Calculated properties

With r2SCAN, we obtain for Zn4CdO5 in I4/mmm a computed smallest direct gap of 2.273 eV.
Calculations on Ag2SbAlTe4 in I-4 with HSE06 yield a computed smallest direct gap of 1.410 eV and a hole mass (harmonic mean over directions) of 0.463 m_e.
With PET-OMAD-S (machine-learned potential), we obtain for CoTi2 in I4/mcm a volume of 14.3 Å³/atom. In experiments on CoTi2 (Fd-3m), the volume is 12.70 Å³/atom (diffraction).
With HSE06, we obtain for Al3ScN4 in Amm2 (remark: doubtful: the cell and its end members may not have kept one structure) an energy of mixing from AlN and ScN in the P42/mnm structure of 73.42 meV/atom.